Task: estimate the PBEsol result for GaAl4N5 in I-4.
Answer: formation energy from the elements -1.28 eV atom⁻¹

In experiments on undoped CsGaS3 (P21/c), the band gap is 2.78 eV (powder, optical absorption edge).
Task: estimate the HSE06 result for a neutral Ga vacancy (VGa) in CsGaS3 in P2_1/c, no. 14 (40-atom cell).
Answer: theoretical widest gap in the density of states around EF 2.052 eV, theoretical HOMO-LUMO energy gap ΔEHL 1.009 eV, net spin magnetization integrated over the cell 1 μ_B and largest atomic spin magnetic moment 0.517 μ_B